Calculated properties

At the PBE+D3(BJ) level, B6N5P (space group P-6m2) shows a conduction-band effective mass of 0.11 mₑ. At the revPBE level, CoRh (space group Cmcm, No. 63) (remark: not the ground state) shows a magnetic moment of 1.15 μB per atom. At the PBEsol level, ordered Sc0.5In0.5N (space group P4/mmm, No. 123) (+0.5% uniaxial strain along [001]) shows a strain energy per atom of 0.231 meV/atom and an applied uniaxial stress (σ > 0 for tension) of 1.196 GPa. At the HSE06@PBE level, LaYAl2O6 (space group R32) (-1% uniaxial strain along [0001]) shows a calculated energy band gap of 6.69 eV. According to PBEsol, Co4N (space group Pm-3m) (no spin) (remark: doubtful) has a total energy with respect to the ferromagnetically initialised solution of 236.6 meV per Co atom. Experiment gives GeTe (R3m) a hole mass of 0.3 m_e (2e+20 carriers per cm³, density-of-states), a shear modulus of 20 GPa (resonant ultrasound spectroscopy at room temperature) and a Young's modulus of 50.9 GPa (resonant ultrasound spectroscopy at room temperature). According to PBE, rhombohedral GeTe has a hole eff. mass (directional harmonic avg.) of 0.192 mₑ, an isotropic shear modulus μ (Hill approximation) of 24.55 GPa, a Hill Young's modulus EH of 59.06 GPa, an elastic tensor component C11 of 88.94 GPa and an elastic tensor component C12 of 17.42 GPa. At the LDA level, Co2Si (space group Pnma, No. 62) (no spin) (remark: doubtful: it includes the strain energy of another functional's geometry) shows a total energy with respect to the ferromagnetically initialised solution of 2.69 meV per Co atom. At the PBEsol level, NbSi5C6 (space group P3m1, No. 156) shows an a-axis lattice constant of 3.116 angstrom, a length of lattice vector c of 15.65 angstrom, a crystal density of 3.854 g/cm3, a mean distance to the closest neighbouring atom of 1.908 angstrom, a shortest bond length from Si to its first coordination sphere of 1.891 angstrom and a maximum first-shell bond length around silicon of 1.920 angstrom.